With r2SCAN+D3(BJ), we obtain for SrClI (P4/nmm, tetragonal) a frequency of the lowest Γ-point optical mode (negative values denote imaginary frequencies) of 60.75 cm⁻¹, a mean clamped-ion dielectric constant of 3.692, a directionally averaged long-wavelength refractive index of 1.921 and an optical anisotropy Δn (n_e − n_o) of -0.010.
With HSE06, we obtain for YLuHgO2 (I4mm, tetragonal) (at the lattice parameters of YLuAgO2) a computed electronic band gap of 0.00 eV.
Calculations on Hf2Mo (P-3m1) with LDA yield a density of states within about 0.2 eV of the Fermi energy of 1.198 states/eV per atom.
Calculations on TlPS2Se2 (C2, monoclinic) with PET-OMAD-S+D3(BJ) (machine-learned potential) yield a frequency of the lowest Γ-point optical mode (negative values denote imaginary frequencies) of 45.77 cm⁻¹, a mean κ_lat (T = 300 K) of 0.803 W/mK and a κ_l,avg (300 K, no isotope scattering) of 0.809 W/mK.
With HSEsol, we obtain for YScAg (I4mm) a B_0 of 66 GPa.
With B3PW91, we obtain for Al2CO (R-3m) a computed electronic band gap of 2.19 eV.
Calculations on In3P2Sb (P3m1, trigonal) with PBEsol yield a frequency of the lowest Γ-point optical mode (negative values denote imaginary frequencies) of 34.05 cm⁻¹, a mean κ_lat (T = 300 K) of 10.75 W/mK, a lattice thermal conductivity perpendicular to the c axis at 300 K of 11.84 W/mK, a c-axis lattice thermal conductivity at 300 K of 8.569 W/mK and a κ_l,avg (300 K, no isotope scattering) of 10.79 W/mK.
Calculations on Cu2As (Fm-3m, cubic) with MS1 yield a volume of 14.8 Å^3/atom. Experimentally, Cu2As (P4/nmm) has a volume of 14.21 Å³/atom (diffraction).
Calculations on ordered Mg0.75Cd0.25O (Imm2, orthorhombic) (at the lattice parameters of Mg3ZnO4) with RS-DDH yield a computed electronic band gap of 4.67 eV.
Calculations on BaY2O4 (Fd-3m) with r2SCAN yield an orientationally averaged effective hole mass (harmonic average) of 1.434 m_0.
Calculations on LiSrP (P-6m2, hexagonal) with sX-LDA yield a computed electronic band gap of 1.09 eV.
Calculations on Ba2OsInO6 (Fm-3m, cubic) with HSEsol (remark: not the ground state; without LO-TO splitting) yield an ω_max(Γ) of 840 cm⁻¹.